Simulation summary

formula & space group & measured & method & remark & highest-frequency Γ mode without LO–TO splitting [cm⁻¹] \\
\hline
Ba₃Sc₂O₅F₂ & I4/mmm & - & HSE & without LO-TO splitting & 705 \\
Ag15Ge2P15N32 & P1 & - & r2SCANh & without LO-TO splitting & 1155 \\
Sm₂MgZrO₆ & P2₁/c & - & HSE & without LO-TO splitting & 687 \\
NdYAl₂O₆ & P2₁/m & - & r²SCAN & without LO-TO splitting & 753 \\
Ga₂Th₂O₇ & Fd3̄m & - & r²SCAN & without LO-TO splitting & 600 \\
Ca2ErTaO6 & R3 & - & r²SCAN & without LO-TO splitting & 794 \\
Y₂Hf₂O₇ & Ama2 & - & HSE & without LO-TO splitting & 822 \\
Rb₄TiO₄ & P1̄ & - & r2SCANh & without LO-TO splitting & 732 \\
LiCa7V4O12 & P3m1 & - & HSE & without LO-TO splitting & 545 \\
LaTaO₄ & P2₁ & LaTaO4 (P21/c): highest zone-centre phonon = 832 cm⁻¹ (polycrystal, 97.5% dense, infrared reflectivity fit) & HSEsol & without LO-TO splitting & 910 \\
ThHfO₄ & C2/c & - & r²SCAN & without LO-TO splitting & 694 \\
M'-YTaO₄ & P2/c & highest zone-centre phonon = 818 cm⁻¹ (M' (modified monoclinic), powder, Raman-active modes only, Raman spectroscopy) & HSE & without LO-TO splitting & 827 \\